Computed values

* lithium cuprate (Li$_2$CuO$_2$) [Immm]: PBE+D3 computed direct band gap 0.79 eV
* CsFeSnF$_6$ [F$\bar{4}$3m]: r2SCAN+U computed band-gap energy 2.21 eV
* Co4Al2O9 [P-3c1]: r2SCAN+U magnetic moment 0.00 μ_B/atom
* NiOsSi [P$\bar{6}$2m]: r²SCAN D$_{calc}$ 12.40 g/cc, decomposition energy ΔE$_d$ (compound minus competing phases) 217 meV/atom, E$_{coh}$ 5.99 eV per atom, DOS at the Fermi level 0.75 per eV per atom
* CuFeCl$_6$ [R3]: r2SCAN+rVV10 atomic volume 22.2 Å3/atom
* manganese(II) oxide (MnO) [I$\bar{4}$m2]: PBE E$_f$ -1.38 eV per atom; vs measured: MnO (manganosite, Fm-3m): formation enthalpy -1.9963 eV/atom (298 K, calorimetry)
* NpNiGa$_5$ [P4/mmm]: r²SCAN maximum on-site magnetic moment 3.41 Bohr magnetons, μ_0M_s 0.00 T, abs(P(E$_F$)) 0.0 %, energy of the lowest non-ferromagnetic order relative to the ferromagnetic state -124 meV per magnetic atom
* K$_3$CuCl$_5$ [C2/c]: r2SCAN+rVV10 E$_f$ -1.77 eV per atom
* NiCoH2 [#166]: r²SCAN maximum on-site magnetic moment 1.56 Bohr magnetons, μ_0M_s 0.62 T, abs(P(E$_F$)) 37 %, energy of the lowest non-ferromagnetic order relative to the ferromagnetic state 14 meV per magnetic atom
* Ca5LaC2 [P4/nmm]: r²SCAN atomic volume 33.4 Å3/atom
* Ba3Te4 [Immm]: PBE atomic volume 43.3 Å3/atom
* vanadium monoxide (VO) [Pm$\bar{3}$m]: r²SCAN atomic volume 9.9 Å3/atom; vs measured: VO (Fm-3m): volume 8.74 Å³/atom (diffraction)
* UNI$_2$ [Immm]: r2SCAN+rVV10 maximum on-site magnetic moment 0.91 Bohr magnetons, μ_0M_s 0.00 T, energy of the lowest non-ferromagnetic order relative to the ferromagnetic state -18.8 meV per magnetic atom
* CuVF6 [P21/c]: r2SCAN+U+rVV10 D$_{calc}$ 4.05 g/cc, decomposition energy ΔE$_d$ (compound minus competing phases) 57 meV/atom
* Rb$_2$NiPdF$_6$ [R3m]: r2SCAN+U magnetic moment 0.20 μ_B/atom
* LiCr2VO6 [R3]: PBE atomic volume 9.7 Å3/atom
* CsLu$_2$F$_7$ [R$\bar{3}$m]: HSE06 computed band-gap energy 8.91 eV
* CaCuSF [P4/nmm]: r²SCAN E$_f$ -2.29 eV per atom
* Ca$_3$HgTl [Pmc2$_1$], compare: mixture: RPBE against the same mixture energy above the competing-phase mixture (RPBE) 10 meV/atom
* NaNi$_2$S$_2$ [Amm2]: r2SCAN+rVV10 atomic volume 16.5 Å3/atom
* MoO$_2$(OH)$_2$ [Cmc2$_1$]: r2SCAN+D4 E$_f$ -1.61 eV per atom; vs measured: MoO2(OH)2 (white, P-1): formation enthalpy -250 kcal/mol (298 K)
* CrBeB4 [F-43m]: PBE magnetic moment 0.00 μ_B/atom
* SrHgO$_2$ [R$\bar{3}$m], start: HSE06: derived from G0W0@HSE06 E$_g$(G0W0) − E$_g$(HSE06) 0.98 eV
* BaCaF$_4$ [P4/mmm]: r²SCAN E$_f$ -4.15 eV per atom
* Tc$_2$FeSb [Fm$\bar{3}$m]: PBE magnetic moment 0.00 μ_B/atom
* CsCoO$_2$ [Fmmm]: r2SCAN+U magnetic moment 0.00 μ_B/atom
* Li$_2$CdSiS$_4$ [Pna2$_1$]: HSEsol magnetic moment 0.00 μ_B/atom
* Rb$_2$AsTe$_2$ [P$\bar{1}$]: HSE06 computed direct band gap 2.32 eV
* Sr2CrO4 [Fd-3m]: r2SCAN+U D$_{calc}$ 4.60 g/cc
* Y$_2$CoAlO$_6$ [P2$_1$/c]: PBE E$_f$ -2.79 eV per atom
* Ac$_3$ZrAs$_5$ [P6$_3$/m]: r²SCAN magnetic moment 0.00 μ_B/atom
* Cs$_2$HgSnPo$_4$ [P4/nbm]: r2SCAN+rVV10 shear modulus G 9 GPa, elastic modulus (E) 24 GPa